titanium trisulphide in P2₁/m, two-dimensional (2D) nanosheet, 2 layers / LDA / calculated E_gap 0.2 eV; vs measured: TiS3 (P21/m): optical gap 1.07 eV (at an unstated temperature, from the photocurrent's spectrum, on interconnected ribbons)
Al₂Zr₅C₃ in C2/m, W-on-Zr substitution (WZr) (site 3 of 3), 1 in 15 / PBEsol / substitutional energy 0.9 eV
LiNaSiH₆ in F4̄3m, (110) surface, 10.0 Å film / rSCAN (remark: doubtful: it includes the strain energy of another functional's geometry) / surface energy 0.4 J m⁻²
Al₇Ni in P1̄ / PBEsol / density of electronic states g(E) within roughly 0.4 eV on either side of the Fermi level 0.408 states/eV per atom